Calculated properties

crystal  symmetry  case  expt.  method  remark  result
B2 ScRu  Pm-3m  at 12 GPa  ScRu (Pm-3m) at ambient pressure: melting point 2033 K (thermal analysis and Pirani-Alterthum method)  DFT-PBEsol  -  density of states within about 0.2 eV of the Fermi energy 0.801 states/eV per atom; average Fermi velocity 5.753 10⁵ m/s; temperature of fusion (T_fus) 2471 K
Y3Cr6Co7C2  P6/mmm  -  -  DFT-PBE  -  magnetic moment per atom 0.26 μB/atom
WS2  P63/mmc  -  refractive index 2.44 (layered, uniaxial, at 1550 nm, along c, spectroscopic ellipsometry); WS2 (3R, R3m): electronic permittivity 6.8 (along c, from reflectance at 0.83 um, at liquid-nitrogen temperature)  DFT (LDA)  -  ε_∞ (isotropic average) 11.87; directionally averaged long-wavelength refractive index 3.446
potassium aluminium molybdate  P-3m1  at 3 GPa  -  DFT-PBEsol  -  average volume per atom 14.6 Å³/atom
GeAs2S2Te2  R-3m  -  -  rev-vdW-DF2  -  average volume per atom 23.1 Å³/atom
Zn2SSe  Cm  -  -  DFT (r2SCAN)  doubtful: it includes the strain energy of another functional's geometry  E_form -0.91 eV/atom
Cu2FeSiTe4  Fmm2  +0.8% biaxial strain in the (001) plane  -  PBE+U  -  magnetic moment per atom 0.00 μB/atom
thorium titanate  C2/c  +1% uniaxial strain along [010]  -  DFT (r2SCAN)  -  m_e* 3.15 mₑ
C15 TaV2  Fd-3m  +1.2% biaxial strain in the (001) plane  -  PET-OMAD-S (machine-learned potential)  -  lowest zone-center optical phonon frequency (negative if imaginary) 135.2 cm-1
Mg2HgZnS4  P4mm  -  -  DFT-PBEsol  -  E_form -0.86 eV/atom
CsGeBrI2  P4/mmm  on the lattice of CsGeClI2  -  PET-MAD-S 1.6 (machine-learned potential)  -  C44 11.46 GPa; Poisson's ratio (Hill) 0.273; longitudinal acoustic velocity (polycrystalline average) 3.035 km s⁻¹; speed of sound (shear waves, polycrystal) 1.696 km s⁻¹; Debye temperature from elastic constants 167.8 K
La2MoFeSn2  P-4m2  -  -  DFT-PBE  -  average volume per atom 25.6 Å³/atom
W5MoN6  P3m1  +3.38% shear strain between [0001] and [1-100]  -  DFT-PBEsol  -  density of states within about 0.4 eV of the Fermi energy 0.658 states/eV per atom; energy relative to the unstrained structure 2.292 meV atom⁻¹; stress in shear 1.912 GPa
HfSn2S5Se  -  sheet, +1.5% biaxial strain in its plane  -  optB88-vdW  doubtful  conduction band minimum below the vacuum level 6.08 eV
WMo7  P2/m  -  -  PET-OMat-S (machine-learned potential)  -  lowest zone-center optical phonon frequency (negative if imaginary) 102.6 cm-1
TiNbNi4Al2  P4/mmm  -  -  DFT-PBEsol  -  calculated band gap 0.00 eV
WC-type NbN  P-6m2  -  NbN (phase not stated): formation enthalpy -59 kcal/mol (298 K)  DFT (r2SCAN)  -  E_form -1.33 eV/atom
GaAl7N8  Cm  at 5 GPa  -  DFT-PBEsol  -  a 11.29 angstrom; b lattice parameter 3.099 angstrom; c 10.73 angstrom; density 3.725 g/cc; avg. NN distance r_NN 1.879 angstrom; shortest Al–neighbor distance in the first coordination shell 1.869 angstrom
cobalt dichloride  C2/m  -  CoCl2 (R-3m): ordered moment 3 μB (for Co, neutron diffraction)  r²SCAN0  -  maximum spin magnetic moment on a single atom 2.729 Bohr magnetons
CoRuGeSi  P4mm  -  -  PET-OMat-S (machine-learned potential)  without LO-TO splitting  highest Γ-point phonon frequency 308 cm-1
LaYIn2O6  P3m1  at 3 GPa  -  DFT (r2SCAN)  -  calculated band gap 2.06 eV
silicon(IV) oxide  P6522  -  SiO2 (P3121): volume 12.56 Å³/atom (diffraction)  DFT (r2SCAN)  -  average volume per atom 18.0 Å³/atom
In2TeSe  P-6m2  +4.5% biaxial strain in the (0001) plane  -  r²SCAN+D3(BJ)  -  energy relative to the unstrained structure 26.70 meV atom⁻¹; mean in-plane stress σ_∥ (positive = tensile) 2.711 GPa
cubic perovskite lead hafnium oxide  -  -  -  PET-OMat-S (machine-learned potential)  -  Hill-averaged shear modulus G_H 87.43 GPa; E_Hill 223.1 GPa; C11 321.1 GPa; C12 88.58 GPa; C44 72.16 GPa; Poisson's ratio (Hill) 0.276
MgZnO2  P3m1  +0.8% biaxial strain in the (0001) plane  -  RPBE  -  lowest zone-center optical phonon frequency (negative if imaginary) 124.3 cm-1
Pb8Cd2S5Te5  Cm  -1% uniaxial strain along [100]  -  DFT (r2SCAN)  -  m_e* 0.27 mₑ
HfTi3O8  Cm  +6.75% shear strain between [100] and [010]  -  DFT-PBEsol  -  energy relative to the unstrained structure 6.386 meV atom⁻¹; stress in shear 2.461 GPa
spinel cobalt(II) chromite  Fd-3m  -1.6% biaxial strain in the (001) plane  unstrained CoCr2O4 (Fd-3m): band gap 2.5 eV (single crystal, 10 K, optical conductivity onset from reflectivity)  DFT-PBEsol  -  calculated band gap 0.00 eV
Ga4PAsSb2  Pm  -  -  SevenNet-l3i5 (machine-learned potential)  -  lowest zone-center optical phonon frequency (negative if imaginary) 57.80 cm-1
inverse perovskite Sr3SnO  -  -  -  WC  -  Hill-averaged shear modulus G_H 40.89 GPa; E_Hill 96.97 GPa; C11 102.6 GPa; C12 25.89 GPa; C44 42.66 GPa
Li3VNi3O8  R-3m  -  -  DFT-PBE  -  density 4.433 g/cc; avg. NN distance r_NN 1.960 angstrom; a 5.793 angstrom; c 14.54 angstrom; average distance from the V site to its 6 nearest neighbors 1.898 angstrom
Td-tungsten(IV) telluride  -  -2.4% biaxial strain in the (001) plane  WTe2 (1T' monolayer, Pmn21): band gap 0.06 eV (monolayer, film, ARPES)  rev-vdW-DF2  -  calculated band gap 0.00 eV